Computed values

With rev-vdW-DF2, we obtain for Cd3GeO8Sn4 in Pm, No. 6 (pressurized to 3 GPa) (remark: doubtful: a label or description may not fit the structure that was computed) a mean distance between the Cd site and its first-shell neighbors of 2.261 Å.
Calculations on 8H-zinc sulphide in P63mc, No. 186 (+1.2% biaxial strain parallel to (11-20)) with DFT (r2SCAN) yield a volume of 20 Å³ per atom. As measured, unstrained ZnS (8-layer polytype, P63mc) has a volume of 19.71 Å³/atom (diffraction).
With M11, we obtain for C7Cl9N in Fdd2, No. 43 a calculated smallest valence-to-conduction band gap at the same k-point of 9.333 eV.
With r²SCAN+D3(BJ), we obtain for Pt4S3Se3Te2 in Cm, No. 8 (+5.4% [100]/[010] shear strain) a mean nearest-neighbour distance of 2.485 Å, a minimum distance from Te to its nearest neighbors of 2.633 Å and a longest Te–neighbour distance in the first coordination sphere of 2.667 Å.
Calculations on C20H12I2N4O4 in Cc with HSE06+D3(BJ) (remark: doubtful: the cell isn't fully relaxed) yield a calculated smallest valence-to-conduction band gap at the same k-point of 2.147 eV and a harmonic mean of the directional hole effective masses of 1.459 m₀.
Calculations on mercury chromite in I41/amd, No. 141 (-2% biaxial strain parallel to (100)) with DFT (LDA) yield a maximum local spin moment of 2.952 Bohr magnetons. In experiments on HgCr2O4 (Fd-3m), the ordered moment is 1.74 μB (for Cr, assuming a single magnetic phase, at a low temperature, by neutron diffraction, on a polycrystal).
Calculations on tetragonal yttrium disilicide with TM yield a near-Fermi-level density of states (DOS, window half-width ≈ 0.2 eV) of 0.423 states/eV per atom.
Calculations on AsP3Sb4Y8 in I4/mmm, No. 139 with DFT (r2SCAN) yield an a of 8.455 Å, a c-axis length of 11.97 Å, a density of 5.300 g/cc and a mean nearest-neighbour distance of 2.980 Å.